| Formula | Space group | Case | Functional | Remark | Result | observed |
|---|---|---|---|---|---|---|
| Ni$_2$BiSbAs$_2$ | P2$_1$, no. 4 | - | PET-OMat-S (machine-learned potential) | - | modulus of rigidity (Hill average) 37.14 GPa; VRH-averaged elastic modulus E 98.26 GPa; Poisson's ratio (Voigt–Reuss–Hill average) 0.323; polycrystalline P-wave velocity 4.041 km s⁻¹; transverse elastic wave velocity in the polycrystal 2.067 km s⁻¹; Debye temperature from elastic wave velocities 258.2 K | - |
| Ni$_5$InP | P4/mmm, no. 123 | - | HSE06 | - | enthalpy of formation -0.4 eV/atom | - |
| kesterite-type Cu2ZnGeS4 | - | - | TASK | - | theoretical E$_g$ 1.5 eV | band gap 2.11 eV (10 K, optical transmission) |
| FeSnPb | Ima2, no. 46 | ferromagnetic (110) planes stacked antiferromagnetically | r2SCAN+rVV10 | - | magnetic moment per atom 0.0 μB per atom | - |
| SrCuAsF | P4/nmm, no. 129 | - | PBEsol+U | - | N(E) within ~0.2 eV of E$_F$ 0.363 states/eV per atom | - |
| Co$_5$Pt$_4$Ni | P3m1, no. 156 | - | MACE-MPA-0 (machine-learned potential) | without LO-TO splitting | maximum zone-center phonon frequency (no LO-TO splitting) 261 1/cm | - |
| Ta$_2$MoSe$_4$Te$_2$ | P3m1, no. 156 | (0001)-plane biaxial strain: +1.5% | r2SCAN+rVV10 | - | N(E) within ~0.2 eV of E$_F$ 0.656 states/eV per atom; strain energy E$_s$ 6.448 meV per atom; mean in-plane normal stress in the tension-positive convention 2.748 GPa | - |
| Ru4Al5Ge | Cmmm | - | LAK | doubtful: it includes the strain energy of another functional's geometry | enthalpy of formation -0.7 eV/atom | - |
| Y$_3$Tl | Pm$\bar{3}$m, no. 221 | - | HISS | - | theoretical E$_g$ 0.0 eV | - |
| V8Hg | I4/mmm | - | r2SCAN | - | N(E) within ~0.2 eV of E$_F$ 1.115 states/eV per atom | - |
| Cu$_4$O$_3$ | I4$_1$/amd, no. 141 | (110)-plane biaxial strain: -0.8% | r2SCAN | - | atomic volume 12 Å³ per atom | unstrained Cu4O3 (I41/amd): volume 12.09 Å³/atom (diffraction) |
| Hf$_2$S$_3$Se | Cm, no. 8 | - | MACE-MPA-0+D3(BJ) (machine-learned potential) | doubtful: it relaxed to a cell whose proportions differ from the given one's by over 8%; without LO-TO splitting | maximum zone-center phonon frequency (no LO-TO splitting) 376 1/cm | - |
| Ga$_4$TiO$_8$ | C2/m, no. 12 | - | r2SCAN | - | CBM effective mass 1.06 m₀ | - |
| CdSnCl$_6$ | P312, no. 149 | - | r2SCAN | - | atomic volume 25 Å³ per atom | - |
| Ca$_3$FeRuS$_8$ | R3m, no. 160 | - | PBEsol | - | N(E) within ~0.4 eV of E$_F$ 0.477 states/eV per atom; spin polarization P close to the Fermi level -2.13 %; highest spin magnetic moment among all atomic sites 2.499 Bohr magnetons | - |
| Co$_3$PtCu$_2$ | Amm2, no. 38 | - | EAM (force field) | - | bulk elastic modulus 172 GPa | - |